Within DFT (PBEsol), YLaPS (R3m) is found to have a mean atomic volume of 23 Å^3/atom. Within DFT (PBEsol), RaLi$_2$GeTeSe$_3$ (Cm) is found to have a mean atomic volume of 27 Å^3/atom. Within r2SCAN meta-GGA, NiCo$_2$V (R$\bar{3}$m) (remark: doubtful) is found to have a mean atomic volume of 11 Å^3/atom. Within r2SCAN meta-GGA, VLaOSe$_2$ (C2/m) is found to have a mean atomic volume of 19 Å^3/atom. As measured, VLaOSe2 (C2/m) has a volume of 19.20 Å³/atom (293 K, diffraction). PdAuCu3 (C2/c) was studied in DFT (PBEsol), where its mean atomic volume equals 13 Å^3/atom. ZnCu$_2$Au (F222) was studied in HSE06 hybrid DFT, where its mean atomic volume equals 14 Å^3/atom. MnNi2Zn (Fm-3m) was studied in DFT (PBEsol), where its mean atomic volume equals 12 Å^3/atom. MoCoCa$_2$O$_6$ (I4/m) was studied in SevenNet-0 (machine-learned potential), where its mean atomic volume equals 12 Å^3/atom. Within MACE-MPA-0 (machine-learned potential), ordered TaPd$_9$In$_{0.5}$Ga$_{1.5}$ (I4/mmm) is found to have a mean atomic volume of 16 Å^3/atom. Within PET-OMAD-S+D3(BJ) (machine-learned potential), InGa2Se3 (C2/m) is found to have a mean atomic volume of 24 Å^3/atom. Within BEEF-vdW, AlBPSb (P3m1) is found to have a mean atomic volume of 20 Å^3/atom. ordered Sr$_{0.5}$Ca$_{1.5}$SnO$_4$ (Amm2) was studied in r2SCAN meta-GGA, where its mean atomic volume equals 14 Å^3/atom.